Within PET-OMAD-S (machine-learned potential), CsRbSn2O3 (space group No. 166) (-2.4% biaxial strain in the (10-10) plane, other dimensions held) (remark: without LO-TO splitting) is found to have a highest zone-center phonon of 681 cm-1.

Within HSE06 hybrid DFT, Zr4InGeN2 (space group P-6m2) (remark: without LO-TO splitting) is found to have a highest zone-center phonon of 523 cm-1.

MgLa3O (space group No. 221) was studied in HSE12s (remark: without LO-TO splitting), where its highest zone-center phonon equals 321 cm-1.

Within DFT (PBEsol), VNbWC3 (space group No. 107) (+1% uniaxial strain along [100]) (remark: without LO-TO splitting) is found to have a highest zone-center phonon of 750 cm-1.

Within DFT (PBEsol), Al3W2Mo (space group No. 10) (remark: without LO-TO splitting) is found to have a highest zone-center phonon of 370 cm-1.

Within HSE06 hybrid DFT, Sc2Cd (space group No. 63) (remark: without LO-TO splitting) is found to have a highest zone-center phonon of 236 cm-1.

Si3CO8 (space group No. 5) was studied in SevenNet-0 (machine-learned potential) (remark: without LO-TO splitting), where its highest zone-center phonon equals 1171 cm-1.

Ag2GeTe3 (space group No. 36) was studied in PET-OMat-S (machine-learned potential) (remark: without LO-TO splitting), where its highest zone-center phonon equals 214 cm-1.

In the lab, unstrained GaN (P63mc) shows a highest zone-centre phonon of 692 cm⁻¹ (300 K, inelastic x-ray scattering). Within HSE06 hybrid DFT, gallium nitride (GaN) (+4.5% shear strain between [1-100] and [11-20]) (remark: without LO-TO splitting) is found to have a highest zone-center phonon of 708 cm-1.

Ni6Ga4AlSi (space group No. 139) was studied in DFT (PBEsol) (remark: without LO-TO splitting), where its highest zone-center phonon equals 357 cm-1.

Within r2SCAN meta-GGA, ilmenite-type ZnSnO3 (space group R-3) (+2.4% uniaxial strain along [0001]) (remark: without LO-TO splitting) is found to have a highest zone-center phonon of 625 cm-1.

Within r2SCAN meta-GGA, InGa4N5 (space group No. 160) (remark: without LO-TO splitting) is found to have a highest zone-center phonon of 736 cm-1.

TiSi2-type RuAl2 was studied in DFT-LDA (remark: without LO-TO splitting), where its highest zone-center phonon equals 476 cm-1.

Within DFT (PBEsol), Mg4CdZnO6 (space group P-3m1) (remark: without LO-TO splitting) is found to have a highest zone-center phonon of 643 cm-1.

Within DFT-LDA, Ti2Pt (space group No. 139) (remark: without LO-TO splitting) is found to have a highest zone-center phonon of 333 cm-1.

C3FN (space group No. 11) was studied in PET-OMAD-S+D3(BJ) (machine-learned potential) (remark: without LO-TO splitting), where its highest zone-center phonon equals 2415 cm-1.

NaYRuH6 (space group No. 216) (-2.4% biaxial strain in the (111) plane) was studied in DFT (PBEsol) (remark: without LO-TO splitting), where its highest zone-center phonon equals 1859 cm-1.

SrGeNb2O8 (space group No. 12) (-3% biaxial strain in the (001) plane) was studied in r2SCAN meta-GGA (remark: without LO-TO splitting), where its highest zone-center phonon equals 916 cm-1.

K2H2SSe (space group Pm) was studied in SevenNet-l3i5 (machine-learned potential) (remark: without LO-TO splitting), where its highest zone-center phonon equals 2703 cm-1.

Al4P3As (space group No. 166) was studied in GFN1-xTB (tight binding) (remark: without LO-TO splitting), where its highest zone-center phonon equals 274 cm-1.

ZrAuGa (space group No. 194) was studied in PET-OMat-S (machine-learned potential) (remark: without LO-TO splitting), where its highest zone-center phonon equals 215 cm-1.

cadmium gallate (CdGa2O4) (space group No. 227) (on the lattice of ZnGa2O4) was studied in PET-OMat-S (machine-learned potential) (remark: without LO-TO splitting), where its highest zone-center phonon equals 766 cm-1.

Within r2SCAN meta-GGA, InGaMgO4 (space group No. 74) (remark: without LO-TO splitting) is found to have a highest zone-center phonon of 647 cm-1.

Within r2SCAN meta-GGA, Sr4ZrPb3O12 (space group No. 2) (+1.6% biaxial strain in the (010) plane) (remark: without LO-TO splitting) is found to have a highest zone-center phonon of 681 cm-1.